| Formula | Space group | System | Functional | Remark | Result | experiment |
|---|---|---|---|---|---|---|
| Mg6AgAl | I4/mmm | - | r2SCAN meta-GGA | - | a-axis lattice constant 4.480 angstrom; c 16.45 angstrom; ρ_calc 2.822 g/cm³; ⟨d_NN⟩ 2.970 angstrom; minimum atomic pair distance r_min 2.904 angstrom | - |
| monoclinic In5Ga2P5As2 | Cm | germanium-for-gallium substitution (next to 4 P), substitution level 1/6 | r2SCAN meta-GGA | - | a-axis lattice constant 7.179 angstrom; b-axis lattice constant 4.145 angstrom; c 23.71 angstrom; average distance from the impurity site to the 4 nearest atoms 2.497 angstrom; per-atom volume change ΔV/V_0 0.666 % | - |
| trigonal NaSrRhF6 | P312 | - | r2SCAN meta-GGA | - | a-axis lattice constant 5.508 angstrom; c 5.163 angstrom | - |
| orthorhombic CuPbAsS3 | Pmn2_1 | - | r2SCAN meta-GGA | - | a-axis lattice constant 7.614 angstrom; b-axis lattice constant 8.148 angstrom; c 8.954 angstrom | a = 7.634, b = 8.076, c = 8.737 Å (diffraction, on the paper's own axes) |
| monoclinic WNbCr2C3 | Cm | - | r2SCAN meta-GGA | doubtful | a-axis lattice constant 5.218 angstrom; b-axis lattice constant 3.012 angstrom; c 9.645 angstrom; ρ_calc 9.284 g/cm³; ⟨d_NN⟩ 2.061 angstrom; average distance from Cr to its 3 nearest neighbors 2.001 angstrom | - |
| BaMg3 | Fm-3m | - | r2SCAN meta-GGA | - | a-axis lattice constant 7.873 angstrom; ρ_calc 2.861 g/cm³; ⟨d_NN⟩ 3.409 angstrom; minimum atomic pair distance r_min 3.409 angstrom | - |
| monoclinic Pt5Pd2Zn | C2/m | - | r2SCAN meta-GGA | - | a-axis lattice constant 5.510 angstrom; b-axis lattice constant 5.510 angstrom; c 8.327 angstrom | - |
| tetragonal Ge3Si4 | I-4m2 | - | r2SCAN meta-GGA | - | a-axis lattice constant 3.914 angstrom; c 38.70 angstrom | - |
| tetragonal ZrWCoSi2 | I-4m2 | manganese-for-tungsten substitution, substitution level 1/5 | DFT (PBEsol) | - | a-axis lattice constant 3.756 angstrom; c 10.43 angstrom; average distance from the impurity site to the 8 nearest atoms 2.459 angstrom; per-atom volume change ΔV/V_0 -1.411 % | - |
| tetragonal CaYSe2 | P4/mmm | lead-for-calcium substitution, substitution level 1/8 | r2SCAN meta-GGA | - | a-axis lattice constant 4.130 angstrom; c 5.848 angstrom; average distance from the impurity site to the 6 nearest atoms 2.967 angstrom; per-atom volume change ΔV/V_0 1.163 % | - |
| monoclinic alumina (Al2O3) | Pm | chlorine-for-oxygen substitution (site 8 of 9), substitution level 1/18 | r2SCAN meta-GGA | - | a-axis lattice constant 7.343 angstrom; b-axis lattice constant 3.024 angstrom; c 7.645 angstrom; average distance from the impurity site to the 3 nearest atoms 2.494 angstrom; per-atom volume change ΔV/V_0 2.087 % | - |
| monoclinic Zr7C3N4 | Cm | arsenic-for-nitrogen substitution (site 2 of 4), substitution level 1/12 | r2SCAN meta-GGA | - | a-axis lattice constant 5.743 angstrom; b-axis lattice constant 3.316 angstrom; c 19.07 angstrom; average distance from the impurity site to the 6 nearest atoms 2.557 angstrom; per-atom volume change ΔV/V_0 3.157 % | - |
| tetragonal MoRhPt | I4mm | - | r2SCAN meta-GGA | - | a-axis lattice constant 2.748 angstrom; c 11.71 angstrom | - |
| orthorhombic Ca2NbPt3Ge4 | C222 | aluminum-for-germanium substitution (site 3 of 3), substitution level 1/12 | r2SCAN meta-GGA | - | a-axis lattice constant 5.914 angstrom; b-axis lattice constant 5.921 angstrom; c 10.96 angstrom; average distance from the impurity site to the 5 nearest atoms 2.601 angstrom; per-atom volume change ΔV/V_0 0.257 % | - |
| monoclinic AgNCO | P2_1/m | gallium-for-silver substitution, substitution level 1/8 | rVV10 | - | a-axis lattice constant 3.321 angstrom; b-axis lattice constant 6.666 angstrom; c 5.559 angstrom; average distance from the impurity site to the 2 nearest atoms 2.494 angstrom; per-atom volume change ΔV/V_0 1.981 % | - |
| RhTeBr | P3m1 | - | r²SCAN+D3(BJ) | - | a-axis lattice constant 3.738 angstrom; c 6.223 angstrom; ρ_calc 6.845 g/cm³; ⟨d_NN⟩ 2.601 angstrom; mean interlayer spacing ⟨d⟩ 6.223 angstrom | - |